crystal  space group  system  theory  remark  result  expt.
IrSbS(100) slab  Pmn21  film thickness 9.6 Å  LDA  -  average nearest-neighbour interatomic distance 2.370 Å; slab thickness between the outermost nuclei 7.857 Å; shortest interatomic distance d_min 2.213 Å  -
beta-MoB  Cmcm  (001) surface, 10.7 Å film  r2SCAN+rVV10  -  density of states within about 0.2 eV of the Fermi energy 0.590 states/eV per atom  -
Zn2MgAs2P4  P-42m  neutral Mg vacancy (V(Mg)), 36-site supercell, all Δμ = 0 relative to the elemental phases  LDA  -  ΔEf 2.02 eV  -
C40 TaSi2  P6222  -  MACE-MPA-0 (machine-learned potential)  -  cell volume per atom 14.5 Å³/atom  volume = 14.47 Å³/atom (diffraction)
Ba3SrSi8  R32  -  PET-MAD-S 1.6 (machine-learned potential)  -  Hill-averaged shear modulus GH 31.41 GPa; E_Hill 78.88 GPa; maximum phonon frequency at Γ (simulation cell) 361.7 cm^-1; ΔH_mix relative to BaSi2 (P4332) and SrSi2 (P4332) 1.469 meV per atom; Poisson's ratio (Voigt–Reuss–Hill average) 0.256; longitudinal sound speed in the polycrystalline material 4.866 km s⁻¹  -
Mo  Im-3m  (001) surface, 11.0 Å film  r2SCAN+rVV10  -  E_vac − EF 3.96 eV  work function = 4.5 eV (single crystal, (001) face, thermionic emission)
In3P2As  P-3m1  neutral interstitial P (P(i)), 24-site supercell, all Δμ = 0 relative to the elemental phases  LAK  doubtful: it includes the strain energy of another functional's geometry  ΔEf 1.66 eV  -
Sc4S3Se3  -  neutral Se-on-S antisite (Se(S)) (6-fold site) in a sheet, 20-site supercell  PBE  -  thickness d from the bottommost to the topmost atom 6.362 Å; avg. 1NN radial relaxation around the defect (+ outward, − inward) 0.046 Å; maximum atomic displacement in the host lattice 0.067 Å  -
RbNaClI  P4mm  (110) surface, 9.7 Å film  PBE  -  E_surf 0.10 J/m2  -
Sb4Se3S3  -  2D form  HSEsol  doubtful  EA 4.66 eV  -
Ru-Ir compound RuIr  R-3m  -  PBE  -  ΔHf -0.01 eV atom⁻¹  -
NiAgCu2  P4mm  -  r²SCAN  -  ΔHf 0.14 eV atom⁻¹  -
hafnium zirconium titanium nitride HfZrTiN3  P3m1  -  optB88-vdW  doubtful: it includes the strain energy of another functional's geometry  ΔHf -2.02 eV atom⁻¹  -
Mn-Sn compound Mn3Sn  P63/mmc  (0001) facet, film thickness 8.6 Å  LDA  -  density of states within about 0.2 eV of the Fermi energy 1.257 states/eV per atom; electron spin polarization in an energy window around EF -7.85 %; maximum local spin moment 2.931 μ_B  -
Suzuki-type MgLi6Cl8  -  neutral Cl vacancy (V(Cl)) (5-fold site), 30-site supercell  HSE03  -  theoretical largest gap near EF 4.088 eV; theoretical E_gap (HOMO-LUMO) 0.912 eV; total magnetic moment per cell 1 μ_B; maximum local spin moment 0.056 μ_B  -
InTe  R3m  under +1.2% of biaxial strain in the (0001) plane  PBE+D3(BJ)  -  lattice parameter along the a axis 4.360 Å; length of lattice vector c 25.70 Å  -
indium gallium antimonide In2GaSb3  Imm2  -  PBE  -  lattice parameter along the a axis 4.592 Å; b-axis length 13.77 Å; length of lattice vector c 6.497 Å; crystal density 5.371 g/cm3; average nearest-neighbour interatomic distance 2.755 Å; shortest interatomic distance d_min 2.695 Å  -
Cu3CdAl8  Cmmm  -  PBE+D4  -  density of states within about 0.4 eV of the Fermi energy 0.274 states/eV per atom  -
SiC  C2  -  PBEsol  -  cell volume per atom 10.6 Å³/atom  SiC (R3m): volume = 10.33 Å³/atom (diffraction)
Pb8TeSSe6  P2/m  -  rev-vdW-DF2  doubtful: the gap is so narrow that the bands may be inverted  hole conductivity effective mass (directional harmonic mean) 0.119 m0  -
SnGeC2  -  2D form  PBE+D3(BJ)  -  EA 2.95 eV  -
HfSSe  P3m1  2D form, layer count 2  HSE06@PBE  -  ionization potential 6.13 eV  -
lead zirconium titanium oxide Pb2ZrTiO6  P4mm  neutral O vacancy (V(O)) (next to 1 Ti), 30-site supercell  LDA  -  total magnetic moment per cell 0.065 μ_B; maximum local spin moment 0.023 μ_B  -
sodium copper selenide NaCuSe  Cmme  at a (110) biaxial strain of +0.8%  PBEsol  -  theoretical E_gap (HOMO-LUMO) 0.000 eV  -